SrLi$_{2}$SiTe$_{4}$ in I222
functional: GGA-PBEsol
S-wave velocity of the polycrystalline material: 1.754 km s⁻¹
Debye characteristic temperature from elastic data: 189.8 K

Ti3W2Rh in I4/mmm, I4/mmm order with 56% unlike pairs
functional: r²SCAN
density of states N(E) averaged over approximately E$_{F}$ ± 0.4 eV: 0.853 states/eV per atom

LaAu4Ge3 in P4/mmm
functional: PET-OMat-S (machine-learned potential)
E$_{form}$: -0.4 eV per atom

diarsenic triselenide in C2/m
functional: HSE06+D3
a: 13.77 Å
b: 3.704 Å
c-axis length: 9.504 Å
density: 5.320 g/cm3
average distance from each atom to its closest neighbor: 2.456 Å
β (conventional cell): 94.86 deg
lab value: a = 13.37, b = 3.73, c = 9.31 Å (powder, diffraction, on the paper's own axes); As2Se3 (amorphous): density 4.56 g/cm³

CISb in Pmmn
functional: rev-vdW-DF2
average electron effective mass: 0.63 m₀

NaCuIn$_{2}$Se$_{4}$ in C2
functional: r²SCAN
density: 4.801 g/cm3
average distance from each atom to its closest neighbor: 2.531 Å

SO2 in Aea2, at 1 GPa
functional: HSE06+D3
a: 5.921 Å
b: 5.778 Å
c-axis length: 5.998 Å
density: 2.074 g/cm3
average distance from each atom to its closest neighbor: 1.423 Å
shortest S nearest-neighbour distance: 1.423 Å
lab value: SO2 (Aea2): a = 6.07, b = 5.94, c = 6.14 Å (143 K, diffraction, on the paper's own axes); SO2 (phase not stated) at ambient pressure: density 1.928 g/cm³ (82 K)

RbNCO in R3m
functional: r²SCAN
static dielectric constant ε$_{0}$: 4

chalcopyrite cadmium silicon diarsenide
functional: GGA-PBEsol
volume per atom: 24 A^3/atom

Co$_{2}$Pt$_{2}$Ni$_{3}$ in C2/m, uniaxially strained by +0.8% along [010]
functional: DFT-LDA
total magnetic moment per atom: 0.9 μB per atom

Nb$_{4}$CrFeB$_{4}$ in P4/m
functional: GGA-PBEsol
a: 5.864 Å
c-axis length: 3.239 Å
density: 7.792 g/cm3
average distance from each atom to its closest neighbor: 2.155 Å

Cu$_{4}$LiAl in C2/m
functional: r²SCAN
volume per atom: 12 A^3/atom

KNaBa$_{2}$Br$_{6}$ in R3
functional: GGA-PBEsol
volume per atom: 38 A^3/atom

NiCoSi in P4/nmm
functional: PBEsol+SOC
total magnetic moment per atom: 0.1 μB per atom

SrPb$_{5}$Se$_{6}$ in C2/m
functional: GGA-PBEsol
remark: doubtful
harmonic mean of the directional hole effective masses: 0.323 m₀

Y$_{5}$P in R$\bar{3}$m
functional: GGA-PBEsol
density of states N(E) averaged over approximately E$_{F}$ ± 0.2 eV: 1.215 states/eV per atom
isotropic shear modulus μ (Hill approximation): 24.24 GPa
Young's modulus (Voigt–Reuss–Hill average): 61.70 GPa
second-order elastic constant C$_{11}$: 85.45 GPa
second-order elastic constant C$_{12}$: 32.00 GPa
second-order elastic constant C$_{13}$: 23.95 GPa

In$_{4}$B$_{2}$P$_{5}$Sb in P3m1
functional: PET-OMat-S (machine-learned potential)
E$_{form}$: 0.2 eV per atom

NaAgO$_{2}$ in Pmmm
functional: GGA-PBEsol
volume per atom: 13 A^3/atom

Ga$_{3}$NAs$_{2}$ in I$\bar{4}$m2, under biaxial strain of +1.6% in the (001) plane
functional: GGA-PBEsol
volume per atom: 19 A^3/atom

La$_{2}$PdCuO$_{6}$ in R$\bar{3}$
functional: MACE-MPA-0 (machine-learned potential)
second-order elastic constant C$_{44}$: 46.16 GPa
ν$_{H}$: 0.365
polycrystalline longitudinal sound velocity: 5.407 km s⁻¹
S-wave velocity of the polycrystalline material: 2.491 km s⁻¹
Debye characteristic temperature from elastic data: 359.9 K

V4PbSiN2 in P2/m
functional: PBEsol+DMFT
maximum dynamically screened moment of a d shell in the paramagnetic state: 0.352 Bohr magnetons
maximum equal-time d-shell moment: 1.862 Bohr magnetons
quasiparticle mass renormalization: 1.364

Ga2BN3 in Imm2
functional: revTPSS
volume per atom: 9 A^3/atom

ScMnGe in I4/mmm
functional: r2SCAN+rVV10
remark: doubtful: it includes the strain energy of another functional's geometry
energy difference ΔE with respect to the P$\bar{6}$2m phase: 42.80 meV/atom

Mg$_{3}$ZnSTe$_{3}$ in R3m
functional: r2SCANh
theoretical minimum direct band gap: 2.492 eV
median optical transition energy: 6.143 eV